[HSE] rhombohedral SnTe (R3m, rhombohedral): theoretical VBM–CBM gap = 0.34 eV; vs experiment: SnTe (rock salt): band gap 0.18 eV (300 K, direct)
[r²SCAN] (301)-oriented tetragonal IrZr2 surface (I4/mcm, tetragonal): work function = 3.64 eV
[r²SCAN+rVV10] monoclinic Cu2GeS3TeZn (Cm, monoclinic): magnetic moment per atom = 0.00 μB per atom
[r²SCAN] NiAuSn (P63/mmc): magnetic moment per atom = 0.00 μB per atom
[r²SCAN+rVV10] RuSbS (P21/c): theoretical VBM–CBM gap = 1.07 eV
[r²SCAN] hexagonal N2Ti3Zn (P6_3/mmc, hexagonal): shear modulus μ = 117 GPa, modulus of elasticity = 287 GPa
[r²SCAN] (010)-oriented orthorhombic Mg2SSe2Zn surface (Cmc2_1, orthorhombic): surface energy σ = 0.49 J m⁻²
[G0W0 from r²SCAN, before the exciton] tetragonal ordered Cd0.5Zn0.5S (P-4m2, tetragonal): theoretical G0W0 band gap without excitonic effects = 2.83 eV
[r²SCAN] (110)-oriented zinc-blende GaN surface (F-43m, cubic): surface energy σ = 2.02 J m⁻²
[r²SCAN+rVV10] tetragonal Cu2LiS4Sb (I-42m, tetragonal): enthalpy of formation = -0.53 eV per atom
[r²SCAN] (310)-oriented sodalite-type Al6O12SSr4 surface (remark: may be polar): surface energy σ = 1.43 J m⁻²
[r²SCAN+U] kosmochlor (CrNaO6Si2): mean atomic volume = 10.5 A^3/atom; vs experiment: volume 10.46 Å³/atom (diffraction)
[r²SCAN+DMFT at 600 K with a fixed double counting, paramagnetic] Ta2Cr3B4 (C2/m), double counting: fixed, bands: r2scan, kelvin: 600: paramagnetic DMFT band gap = 0.0 eV, m*/m_band (DMFT) = 1.27, Sommerfeld coefficient γ per formula unit from DMFT = 16.7 mJ/(mol K²), largest persistent on-site moment along one axis in the paramagnetic DMFT solution = 0.31 μ_B, largest instantaneous local magnetic moment along one axis from DMFT = 1.91 μ_B
[r²SCAN+U] orthorhombic MnO4V (Cmcm, orthorhombic): incompressibility = 104 GPa
[AFQMC on cohesion (with the RPA's size correction)] monoclinic AgF5Li4 (C2/m, monoclinic): AFQMC cohesive energy = 4.08 eV per atom, ratio of the correlation contribution to the total cohesive energy = 27.5 %
[r²SCAN with independent particles and HSE06's gap, at 589 nm] Tl3PaF8 (Pm-3m), gap: HSE06, wavelength: 589, thickness: 500: refractive index n at 589 nm (below the direct band gap) = 1.81, birefringence Δn at 589 nm for a photon energy below the direct gap = 0.000
[r²SCAN] (301)-oriented tetragonal Hf2MoSi2 surface (P4/mbm, tetragonal): surface energy σ = 2.47 J m⁻²
[r²SCAN] cubic Fe23Mg6 (Fm-3m, cubic): ρ = 5.97 g/cm³, formation energy with respect to competing phases = 97 meV atom⁻¹, atomisation energy per atom = 3.96 eV per atom, density of states at the Fermi energy = 0.46 per eV per atom
[G0W0 with spin-orbit coupling] orthorhombic AuBaLaS3 (Cmcm, orthorhombic): theoretical VBM–CBM gap = 2.78 eV
[r²SCAN] BaIn2 (Imma): enthalpy of formation = -0.66 eV per atom
[r²SCAN] orthorhombic Fe4GeP3Sr2 (Amm2, orthorhombic): enthalpy of formation = -0.62 eV per atom
[r²SCAN] tetragonal AlInMgTe4 (I-4, tetragonal): magnetic moment per atom = 0.00 μB per atom
[r²SCAN] (11-1)-oriented monoclinic Ca2GePt2 surface (C2/c, monoclinic): surface energy σ = 0.94 J m⁻²
[r²SCAN+rVV10] magnesite (MgCO3) (R-3c): shear modulus μ = 74 GPa, modulus of elasticity = 185 GPa; vs experiment: shear modulus 67.93 GPa (calcite type, 298 K, Hill average of single-crystal stiffnesses, ultrasonic pulse), Young's modulus 169.7 GPa (magnesite)
[r²SCAN] hexagonal GaN2Y3 (P6_3/mmc, hexagonal): shear modulus μ = 74 GPa, modulus of elasticity = 182 GPa
[HSE] triclinic Mn6O12Sb (P-1, triclinic): magnetic moment per atom = 1.21 μB per atom
[r²SCAN] monoclinic AlGeMn6 (C2/m, monoclinic): magnetic moment per atom = 0.00 μB per atom
[r²SCAN] orthorhombic Mg5Sn2Sr (Immm, orthorhombic): magnetic moment per atom = 0.00 μB per atom
[AFQMC on the volume (with the RPA's size correction)] MgZn3O4 (Pm-3m): volume from auxiliary-field quantum Monte Carlo = 9.69 A^3/atom, relative AFQMC correction to the equilibrium volume = 0.7 %, AFQMC bulk modulus = 141 GPa
[r²SCAN] Li2Ca4Si4O13 (P-1): incompressibility = 86 GPa
[r²SCAN] ZnAlON (Pmn21), (010) surface: surface energy σ = 1.75 J m⁻²
[r²SCAN] hexagonal SiTa2V3 (P6_3/mmc, hexagonal): ρ = 10.32 g/cm³, formation energy with respect to competing phases = 36 meV atom⁻¹, atomisation energy per atom = 6.14 eV per atom, density of states at the Fermi energy = 0.90 per eV per atom